Calculated properties

## rock-salt ScBi(0 0 1) surface [Fm-3m], 5.9 Å thin film
BLYP results
surface energy: 0.3 J/m²

## wolframite-type MnMoO4(0 0 1) surface, 7.5 Å thin film
LDA+U results
remark: not the ground state; doubtful: it includes the strain energy of another functional's geometry
surface energy: 1.5 J/m²

## rock-salt ScP [Fm-3m], neutral H interstitial, 32-atom cell, Sc-rich
PBE results
defect formation energy: 0.7 eV

## MoO3 [Cmcm]
PBEsol results
density: 4.237 g/cm³
lattice constant a: 5.536 Å
lattice constant b: 5.572 Å
mean distance from Mo to its 6 nearest neighbours: 1.942 Å
measured: MoO3 (Pnma): density = 4.632 g/cm³

## zinc-blende GaN(1 1 0) surface [F-43m], 6.3 Å thin film
PBE0@PBE results
ionization potential: 7.0 eV
measured: GaN (P63mc): ionisation energy = 7.5 eV (p-type; sum of electron affinity and band gap)

## ilmenite-type MgGeO3
HSE06@PBE results
theoretical band gap: 5.7 eV
measured: MgGeO3 (Pbca): optical gap = 5.68 eV (polycrystal, 295 K, diffuse reflectance)

## KO3Br, (11-20) film, about 12 Å thick
PBEsol results
ionization potential: 6.5 eV

## Y2TaNbO8 [C2]
HSE03 results
theoretical widest gap near the Fermi level: 4.959 eV
theoretical gap between filled and empty levels: 4.959 eV

## Bi4SeTe5, neutral bismuth monovacancy (V_Bi) (next to 2 Se and 4 Te) in a sheet, 20-atom host supercell
HSE06+D3(BJ) results
remark: doubtful: the cell, or its vacuum, may be too small for this result
electron affinity: 5.6 eV

## In3SbBi2 [Pmm2]
PBEsol results
lattice constant a: 4.807 Å
lattice constant b: 14.71 Å
lattice constant c: 4.876 Å

## monoclinic Ga2S3 [Cc]
PBEsol results
energy of formation: -0.7 eV per atom
measured: formation enthalpy = -1.065 eV/atom (298 K)

## MgZnO2 [P3m1], neutral zinc monovacancy (V_Zn) (site 2 of 3), 36-atom simulation cell, with respect to the elemental phases
LDA results
remark: doubtful: it includes the strain energy of another functional's geometry
defect formation energy: 6.4 eV

## PtAl, (001)-oriented slab, ~10 Å thick, outermost Al replaced by Si
PBE results
work function: 4.8 eV

## TiTaSi4(1 1 0) surface [F222], 8.3 Å thin film
PBEsol results
work function: 4.3 eV

## 2H-WTe2, two-dimensional (2D) nanosheet, thickness 1 layer
PBE+SOC results
theoretical smallest direct gap: 0.780 eV

## Li3TlTeSe2 [P4/mmm]
WC results
density of states within about 0.4 eV of the Fermi level: 0.288 states/eV per atom

## In4Te2SeS [Cm], two-dimensional (2D) nanosheet, 2 layers thick
LDA results
remark: doubtful
electron affinity: 4.4 eV

## WSe2 [P6_3/mmc], neutral lithium interstitial (Li_i), 24-atom supercell at -4.5% (0001) epitaxial strain
GFN1-xTB (tight binding) results
theoretical widest gap near the Fermi level: 0.612 eV
theoretical gap between filled and empty levels: 0.000 eV
measured: undoped WSe2 (P63/mmc): band gap = 1.22 eV (indirect)

## Ag3Bi [Pm-3m], cadmium incorporated on the bismuth sublattice (Cd_Bi), substitution level 1/8
LDA results
lattice constant a: 4.215 Å
mean distance from the doped site to its 12 nearest neighbours: 2.906 Å
change in volume per atom: -1.505 %

## Li4Al3GaC4 [P-43m]
r2SCAN+D3(BJ) results
hole mass (harmonic mean over directions): 0.493 m_e
energy of mixing from LiGaC and LiAlC in the F-43m structure: -0.511 meV/atom

## Ga2Al3As4Sb(11-20) surface [R3m], 8.2 Å thin film
PBEsol results
electron affinity: 4.2 eV

## HfZrO4, (010)-oriented slab, thickness ≈ 7 Å, indexed as {100} in the underlying tetragonal cell, Se substituted for the outermost O
HSE06 results
remark: doubtful: the step to a band edge, which was taken from another method's bands, may not hold here
ionization potential: 4.6 eV

## BaZnAsF [P4/nmm]
r2SCAN results
lattice constant a: 4.233 Å
lattice constant c: 9.558 Å
measured: a = 4.235, c = 9.543 Å (powder XRD)

## W5Ge2Si8 [I4mm], niobium incorporated on the tungsten sublattice (Nb_W) (site 5 of 5), x_Nb = 20%
PBEsol results
density of states within about 0.4 eV of the Fermi level: 0.202 states/eV per atom

## CaSiTe3 [R3m], two-dimensional (2D) nanosheet, thickness 1 layer
optB88-vdW results
remark: doubtful
work function: 4.9 eV

## IrPdSi2 [Pmn21], (100) surface, 7.0 Å film
LDA results
remark: doubtful: the gap is so narrow that the bands may be crossed or inverted
theoretical band gap: 0.0 eV

## Na2ClF [P4/mmm]
PBE results
volume: 19 Å³ per atom

## rhombohedral Bi [R-3m], (10-11) surface, 15.1 Å film
BLYP results
remark: doubtful: it includes the strain energy of another functional's geometry
surface energy: 0.1 J/m²
measured: Bi (phase not stated): mean surface energy = 0.5 J/m² (513 K)

## Al2Cu(1 0 0) surface [C2/m], 13.4 Å thin film
PBE results
density of states within about 0.2 eV of the Fermi level: 0.362 states/eV per atom

## TiGeSi [F222]
PET-OMAD-S (machine-learned potential) results
energy of formation: -0.6 eV per atom

## VNbSe4(0 0 1) surface [P2_1/c], 11.5 Å thin film
PET-OMat-S (machine-learned potential) results
surface energy: 0.5 J/m²

## CrB [Cmcm], (001) surface, 14.5 Å film
PBEsol results
mean distance to the nearest neighbour: 1.941 Å
distance between the film's outermost nuclei: 13.03 Å
shortest distance between two atoms: 1.741 Å